Simulation summary

C4H8N10O8 in P-1, -1.6% biaxial strain in the (010) plane by r2SCAN+D3(BJ) → V/N 9.3 Å³/atom; vs measured: unstrained C4H8N10O8 (P-1): volume 9.79 Å³/atom (296 K, diffraction)
Co₂RuTa in P4/mmm, +2.4% axial strain in the [100] direction by rSCAN → electronic DOS in a window of about ±0.2 eV centered on the Fermi energy 0.961 states/eV per atom, Fermi-surface average of vF 3.372 10⁵ m/s
InGaB2P4 in P1 by MACE-MPA-0 (machine-learned potential) → formation energy from the elements -0.04 eV per atom
Cu₂GeS₃ in Imm2, biaxial ε∥ = +0.5%, (001) plane by DFT-PBEsol → electronic DOS in a window of about ±0.2 eV centered on the Fermi energy 0.106 states/eV per atom, energy relative to the unstrained structure 0.227 meV/atom, ⟨σ∥⟩ (tension positive) 0.459 GPa
ZnPb₃SSe₃ in Amm2, at 0.5 gigapascals by hybrid DFT (HSE06) → computed minimum direct band gap 0.909 eV
CdZnCaTeO₆ in R3 by DFT (r2SCAN) → V/N 12.5 Å³/atom
CuIn3P2Te2 in P-4m2 by DFT (r2SCAN) → computed minimum direct band gap 0.277 eV
K4Li2AlGaP4 in I222, -1.5% biaxial strain in the (001) plane by DFT-PBEsol → energy relative to the unstrained structure 2.219 meV/atom, ⟨σ∥⟩ (tension positive) -1.023 GPa